Calculations on RuCo3NiSi10 (space group Imm2) with r²SCAN yield an average volume per atom of 13.0 Å^3/atom.
With HSE06, we obtain for NaScSe2O6 (space group Pnma) (+6.75% shear strain between [010] and [100]) a calculated direct gap Eg,dir of 5.289 eV. In experiments on unstrained NaScSe2O6 (Pnma), the optical gap is 5.5 eV (298 K, UV-vis diffuse reflectance).
With r²SCAN, we obtain for magnesium cadmium zinc oxide (Mg2CdZnO4) (space group P4/mmm, no. 123) a calculated E_gap of 0.77 eV.
With PBE, we obtain for the W-Mo compound WMo2 (space group C2/m, no. 12) (+2% biaxial strain in the (001) plane) a DOS within ~0.2 eV of EF of 0.558 states/eV per atom.